Simulation summary

We ran PET-MAD-S 1.6 (machine-learned potential) on FeO6RuTi2 (R3, rhombohedral) (-1.5% strain applied along the [11-20] axis) and found that its volume is 9.8 Å3/atom.
When GeS (Cmcm, orthorhombic) (lattice fixed to that of GeSe) is calculated with GW (G0W0 from PBEsol), the calculated band-gap energy is 1.52 eV. When unstrained GeS (phase not stated) is measured, the band gap is 1.65 eV (direct).
We ran DFT (PBE) on BInN4Sc2 (R-3m, rhombohedral) (remark: doubtful: it includes the strain energy of another functional's geometry) and found that its formation enthalpy is -0.38 eV atom⁻¹.
We ran PW91 on SeTeZn2 (P3m1, trigonal) and found that its volume is 26.5 Å3/atom.
We ran DFT (PBE) on HfO2PbS (Pmm2, orthorhombic) (pressurized to 8 GPa) and found that its volume is 16.6 Å3/atom.
We ran PET-OMat-S (machine-learned potential) on a sheet of Pb2SSe and found that its formation enthalpy is -0.49 eV atom⁻¹.
We ran WC on La3LuO6 (R-3, rhombohedral) (remark: doubtful: it includes the strain energy of another functional's geometry) and found that its formation enthalpy is -3.52 eV atom⁻¹.
We ran revPBE on AlBNP (Cm, monoclinic) (-0.5% strain applied along the [001] axis) and found that its calculated band-gap energy is 0.00 eV.
We ran PBE+D3(BJ) on In2Ga3AlSb6 (P3m1) and found that its formation enthalpy is -0.07 eV atom⁻¹.
We ran PBE+D3(BJ) on BGaNP (P-6m2, hexagonal) (pressurized to 1 GPa) and found that its cell parameter a is 3.196 Å, its c is 6.721 Å, its calculated density is 3.506 g cm⁻³, its nearest-neighbor distance averaged over all atoms is 1.845 Å and its mean Ga-site bond distance (CN = 3) is 1.845 Å.
When HfO6Pb2Ti (R3m, rhombohedral) is calculated with HSEsol, the calculated minimum vertical band gap is 4.177 eV.
We ran DFT (PBEsol) on Zr6CAs5 (C2/m) (remark: doubtful) and found that its density of states within about 0.4 eV of the Fermi energy is 0.350 states/eV per atom.
When Si2Th3 (P4/mbm, tetragonal) (biaxially strained by +2% in the (100) plane, cell otherwise fixed) is calculated with r2SCAN meta-GGA, the frequency of the lowest Γ-point optical mode (negative values denote imaginary frequencies) is 64.83 cm⁻¹.
When MgZnSe2 (R-3m) is calculated with vdW-DF-cx, the volume is 19.5 Å3/atom.
We ran MS2 on a sheet of GeSe and found that its VBM depth below vacuum is 4.31 eV.
We ran DFT-LDA on F7GeTl3 (P4/mbm, tetragonal) (+1.6% (001) biaxial strain) and found that its calculated minimum vertical band gap is 3.361 eV.
We ran DFT (PBEsol) on LiMnO2 (Fddd, orthorhombic) and found that its volume is 9.0 Å3/atom. In the lab, LiMnO2 (Pmmn) shows a volume of 9.17 Å³/atom (diffraction).
When N3NbTiZr (P3m1, trigonal) (sheared by +5.4% between the [11-20] and [0001] axes) is calculated with DFT (PBEsol), the calculated band-gap energy is 0.00 eV.
We ran vdW-DF-C09 on a 2D slab of S8SnZr3 and found that its WF is 6.42 eV.
When orthorhombic Bi2S3 (+2.4% (001) biaxial strain) is calculated with HSE06 hybrid DFT, the calculated minimum vertical band gap is 1.976 eV. In experiments on Bi2S3 (Pnma), the smallest direct gap is 1.7 eV (electrodeposited film).
When Co8Ge5Si3 (R3) (at 3 GPa) is calculated with LAK, the density of states within about 0.4 eV of the Fermi energy is 0.405 states/eV per atom.
We ran HSE06 hybrid DFT on Au2LiNaSe2 (P4mm, tetragonal) and found that its calculated minimum vertical band gap is 0.200 eV.
When HfO4Zr (Pmmn, orthorhombic) (sheared by +6.75% between the [100] and [001] axes) is calculated with PET-MAD-S 1.6 (machine-learned potential), the E_strain is 3.524 meV atom⁻¹ and the τ_shear is 1.337 GPa.
We ran DFT (PBE) on rhombohedral BiFeO3 (R3c) (-1.6% uniaxial strain along [0001]) (remark: not the ground state) and found that its cell parameter a is 5.571 Å, its c is 13.62 Å, its calculated density is 8.511 g cm⁻³, its nearest-neighbor distance averaged over all atoms is 2.057 Å, its d_min(O–first shell) is 1.980 Å and its maximum first-shell bond length around oxygen is 2.037 Å. Measurements on unstrained BiFeO3 (rhombohedrally distorted perovskite, R3c) find a = 5.579, c = 13.869 Å (hexagonal setting, X-ray diffraction). Measurements on unstrained BiFeO3 (perovskite, R3c) find a density of 8.331 g/cm³ (from unit-cell volume).